Calculated properties

DFT (LDA) predicts that Al3PAs2 in Imm2 has a calculated Eg^dir of 1.446 eV.

SevenNet-0 (machine-learned potential) gives SiCO4 in P21, no. 4 a lowest ω_opt(Γ) (< 0 if imaginary) of 48.82 1/cm.

GW (G₀W₀@PBE) gives Ru4Ge3Si in R3, no. 146 (biaxially strained by -2.25% in the (0001) plane) (remark: doubtful) a calculated electronic band gap of 0.20 eV.

DFT-PBE gives MgAg2 in C2/m, no. 12 an a-axis length of 12.45 angstrom, a lattice parameter b of 3.067 angstrom, a cell parameter along the c axis of 5.912 angstrom, a density ρ of 7.224 g/cm³, a mean nearest-neighbour distance of 2.883 angstrom and an angle between the a and c axes of the conventional cell of 102.0 degrees.

HSE06@PBE predicts that InGa4AlN6 in Cm, no. 8 (biaxially strained by -1% in the (010) plane) has a calculated electronic band gap of 2.93 eV.

PBE+D3 gives CuGeO2 in Cmc21, no. 36 (-3% equibiaxial strain in (001), other strain components zero) a near-Fermi-level density of states (DOS, window half-width ≈ 0.2 eV) of 0.311 states/eV per atom.

AM05 predicts that 2H-copper aluminum oxide in P63/mmc, no. 194 has an atomic volume of 9.9 Å3/atom. Experimentally, CuAlO2 (P63/mmc) has a volume of 9.99 Å³/atom (diffraction).

MACE-MPA-0 (machine-learned potential) predicts that Ru2PdNiSi2 in P-6m2, no. 187 has a C44 of 76.93 GPa and a Poisson's ratio (Hill) of 0.427.

GLLB-SC predicts that TiSiC2 in P63mc, no. 186 (under uniaxial strain of -4.5% in the [1-100] direction) has an electron effective mass m* of 0.50 m_e.

r²SCAN+D3(BJ) predicts that indium monotelluride in C2/m, no. 12 has a calculated Eg^dir of 0.467 eV. Experiment gives InTe (tetragonal TlSe-type, I4/mcm) a band gap of 0.4 eV (77 K, scanning tunnelling spectroscopy).

DFT-PBEsol predicts that Hf2TaNbC4 in Imma, no. 74 (Imma ordered phase, 46% dissimilar pairs) (remark: doubtful: it includes the strain energy of another functional's geometry) has a formation energy from the elements of -0.91 eV per atom.

DFT-PBE predicts that In6GaAlN8 in Pm, no. 6 (-1.5% equibiaxial strain in (001), other strain components zero) (remark: doubtful: the gap is so narrow that the bands may be crossed or inverted) has a calculated electronic band gap of 0.07 eV.

DFT-PBEsol predicts that Ag3AsSe3 in R3c, no. 161 (biaxially strained by +0.5% in the (0001) plane) has an electron effective mass m* of 0.39 m_e.

DFT-PBEsol gives YScTi2O6 in P-3m1 an atomic volume of 11.9 Å3/atom.

rev-vdW-DF2 gives ZrSiC2 in P63mc, no. 186 an atomic volume of 13.3 Å3/atom.

DFT-PBEsol predicts that Ru4RhCo3 in Pmm2, no. 25 (biaxially strained by -2% in the (001) plane) has an atomic volume of 11.9 Å3/atom.

DFT-PBE predicts that Hf4Zr3C3N4 in I4mm, no. 107 (under uniaxial strain of -1% in the [100] direction) has a near-Fermi-level density of states (DOS, window half-width ≈ 0.4 eV) of 0.237 states/eV per atom, a strain energy Es of 1.661 meV per atom and a σ_uniaxial (tensile > 0) of -4.240 GPa.

DFT-PBEsol gives B20 RuGe in P213 (+1.5% biaxial strain in the (001) plane) (remark: doubtful: the gap is so narrow that the bands may be crossed or inverted) a calculated Eg^dir of 0.204 eV. In experiments on unstrained RuGe (B20 cubic, P213), the band gap is 0.15 eV (ceramic, electrical resistivity).

DFT-PBEsol gives a two-dimensional (2D) nanosheet of TaMoO4 a WF of 7.31 eV.

PBE+D3(BJ) gives PbHg3Se2Te2 in Cm, no. 8 (remark: doubtful: the gap is so narrow that the bands may be inverted) an electron effective mass m* of 0.14 m_e.

DFT-PBE predicts that RbAgAu6S4 in Cm (+1% uniaxial strain along [010]) has an a-axis length of 17.18 angstrom, a cell parameter along the c axis of 8.641 angstrom, a density ρ of 7.413 g/cm³, a mean nearest-neighbour distance of 2.459 angstrom, a shortest Ag–X distance (X in the first shell) of 2.481 angstrom and a longest Ag bond length in the first coordination shell of 2.859 angstrom.

DFT-PBEsol gives Ga5As4Sb in R3m, no. 160 (under uniaxial strain of -2.4% in the [0001] direction) a cell parameter along the c axis of 48.68 angstrom, a density ρ of 5.438 g/cm³, a mean nearest-neighbour distance of 2.441 angstrom, a shortest Sb–X distance (X in the first shell) of 2.554 angstrom, a longest Sb bond length in the first coordination shell of 2.607 angstrom and a mean transverse strain ε_trans of 0.522 %.

HSE06@PBE gives InY2AlN4 in P3m1, no. 156 (biaxially strained by -0.5% in the (0001) plane) a calculated electronic band gap of 2.11 eV.

PBE+D3(BJ) predicts that Bi2Sb2Se3Te3 in R3m, no. 160 (under uniaxial strain of -2% in the [1-100] direction) has an atomic volume of 29.6 Å3/atom.

LAK gives a two-dimensional (2D) nanosheet of germanium monosulfide (remark: doubtful) a VBM depth below vacuum of 6.84 eV.

DFT-PBEsol gives Mg5ZnO6 in C2/m, no. 12 ([001]–[010] shear strain: +4.5%) an electron effective mass m* of 0.33 m_e.

GW (G₀W₀@PBE) gives AgYSe2 in P3m1 a calculated Eg^dir of 1.651 eV.

DFT-PBEsol predicts that InGaS3 in C2/m, no. 12 has a formation energy from the elements of -0.53 eV per atom.

HSEsol gives Ba2ZrTiO6 in P4mm, no. 99 (relaxed from P4mm) a calculated Eg^dir of 3.840 eV.

rSCAN gives beta-brass (CuZn) in Pm-3m (at 10 GPa) (remark: without LO-TO splitting) a top zone-centre optical mode of 235 1/cm.

DFT-PBE predicts that Mn7Pt15Zn6 in P-3m1, no. 164 has a total magnetic moment per atom of 1.00 μ_B/atom.

revTPSS predicts that TaWRu3Co3 in P4mm, no. 99 (biaxially strained by +0.75% in the (001) plane) has a near-Fermi-level density of states (DOS, window half-width ≈ 0.2 eV) of 0.836 states/eV per atom, a strain energy Es of 1.752 meV per atom and an average of the two in-plane principal stresses (tension taken as positive) of 2.977 GPa.